Computed values

We ran DFT-PBEsol on CTaTi₂ (P6₃/mmc) (with the lattice vectors of TaMo₂C) and found that its calculated band gap is 0.00 eV.

We ran BLYP on BaZn2MgSi2O8 (P-3) and found that its calculated band gap is 3.46 eV.

When InSb₃Se₃Te₃ (Pm) is calculated with PBE0, the calculated band gap is 1.08 eV.

We ran DFT-PBEsol on ordered Ge₀.₄Si₀.₆ (R3m) and found that its calculated band gap is 0.43 eV.

We ran DFT (LDA) on Se₂SnTe₂Zn₃ (Amm2) and found that its calculated band gap is 0.38 eV.

We ran DFT-PBEsol on BaCuGa₂Zn (I-4m2) (with the lattice vectors of BaAuZnGa₂) and found that its calculated band gap is 0.00 eV.

We ran SCAN0 on AlBN₂ (R3m) (6 GPa) and found that its calculated band gap is 5.57 eV.

We ran DFT-HSE06 on In₃S₂Sb (Immm) (0.5 GPa) and found that its calculated band gap is 0.00 eV.

When Y2Al2Se (R-3m) (on the lattice of Y2Ga2Se) is calculated with HSE12, the calculated band gap is 0.00 eV.

We ran WC on Bi2SbS (R-3m) and found that its calculated band gap is 0.00 eV.

When Al₃As₆Ga₂In (P3m1) ((0001)-plane biaxial strain: +3%) is calculated with TASK, the calculated band gap is 1.16 eV.

We ran HISS on HfNZr₂ (Immm) (with the lattice vectors of Zr₂TiN) and found that its calculated band gap is 0.00 eV.

When Nb2MoCo (P4/mmm) (+3.6% uniaxial strain along [001]) is calculated with DFT (LDA), the calculated band gap is 0.00 eV.

We ran DFT-HSE06 on BInSb₂ (P-4m2) (uniaxial [001] strain of +0.8%) and found that its calculated band gap is 0.00 eV.

We ran HSE06+D3 on Bi2OS2 (P4/nmm) (+1% biaxial strain in the (001) plane) and found that its calculated band gap is 1.26 eV. As measured, Bi2OS2 (P4/nmm) has an optical gap of 0.99 eV (from a Tauc plot that assumes a direct transition, at an unstated temperature, by diffuse reflectance, on a powder).

When SnSiGe2 (Pmm2) (at 4.5 GPa) is calculated with HSEsol, the calculated band gap is 0.31 eV.